DFT-HSE06 gives Ba2Sc2O5 (Pbam, No. 55) an average volume per atom of 15.6 Å³ per atom.
r2SCAN+rVV10 predicts that Sr2SiS4 (Pnma, No. 62) has an average volume per atom of 23.9 Å³ per atom.
r2SCAN+U predicts that BaMn2V2O8 (I4_1/acd, No. 142) has an average volume per atom of 13.2 Å³ per atom. When it is measured, the volume is 13.03 Å³/atom (diffraction).
r2SCAN+rVV10 predicts that LiRhO2 (Fd-3m, No. 227) has an average volume per atom of 9.4 Å³ per atom.
DFT-r2SCAN predicts that Mn2Fe3Al4 (P-3m1, No. 164) (no spin) has an average volume per atom of 11.6 Å³ per atom.
r2SCAN+rVV10 gives CaFeC (P4/nmm) an average volume per atom of 16.0 Å³ per atom.
r2SCAN+rVV10 gives Eu3HgO (Pm-3m, No. 221) an average volume per atom of 24.5 Å³ per atom.
r2SCAN+rVV10 gives Ag2CdGeSe2S2 (C2, No. 5) an average volume per atom of 24.2 Å³ per atom.
DFT-r2SCAN gives VCu2 (Cmme, No. 67) an average volume per atom of 12.1 Å³ per atom.
DFT-r2SCAN predicts that Pr2NiGa12 (P4/nbm) has an average volume per atom of 18.6 Å³ per atom.
r2SCAN+rVV10 gives ordered GeSe0.25S0.75 (P-1, No. 2) an average volume per atom of 21.8 Å³ per atom.
DFT-r2SCAN gives Pr2VSbO8 (I-4m2) an average volume per atom of 15.6 Å³ per atom.